WMoSi4 (C2/m), (100) surface, 15.6 Å film
functional: PBEsol
density of states within about 0.2 eV of the Fermi level: 0.305 states/eV per atom

hcp Tc (P63/mmc), (0001) surface, 17.6 Å film
functional: PW91
density of states within about 0.2 eV of the Fermi level: 0.855 states/eV per atom

V2CSi (R-3m, No. 166), (11-20) slab, 4.3 Å film
functional: PBEsol
density of states within about 0.2 eV of the Fermi level: 0.588 states/eV per atom

fcc Cu
functional: PW91
density of states within about 0.2 eV of the Fermi level: 0.307 states/eV per atom
mean Fermi velocity: 10.82 10⁵ m/s

WSiGe (Cmmm, No. 65), (010) slab, 11.9 Å film
functional: RPBE
density of states within about 0.2 eV of the Fermi level: 0.434 states/eV per atom

PtPdGe2 (Pmc2_1, No. 26), (010) slab, 12.3 Å film
functional: AM05
density of states within about 0.2 eV of the Fermi level: 0.470 states/eV per atom

MnS (Fm-3m, No. 225)
functional: LDA (VWN)
remark: not the ground state
density of states within about 0.2 eV of the Fermi level: 0.701 states/eV per atom
mean Fermi velocity: 5.472 10⁵ m/s
spin polarisation near the Fermi level: -25.72 %
largest spin moment on one atom: 3.637 μB
experiment: ordered moment = 4.54 μB (for Mn, at 4.2 K, by neutron diffraction)

mitrofanovite Pt3Te4 (R-3m), (10-11) surface, 3.5 Å film
functional: PBE
density of states within about 0.2 eV of the Fermi level: 0.285 states/eV per atom

PdPtGeSi (Pmn2_1, No. 31), (100) slab, 7.1 Å film
functional: PBEsol
density of states within about 0.2 eV of the Fermi level: 0.390 states/eV per atom

TiTaAl4 (Amm2)
functional: revPBE
density of states within about 0.2 eV of the Fermi level: 0.421 states/eV per atom

ordered Zr0.5Ti0.5C (R-3m, No. 166), (11-20) slab, 9.6 Å film
functional: PBE
density of states within about 0.2 eV of the Fermi level: 0.366 states/eV per atom

Li2MgAg4Zn (R-3m, No. 166), (10-10) slab, 3.9 Å film
functional: PBE
density of states within about 0.2 eV of the Fermi level: 0.344 states/eV per atom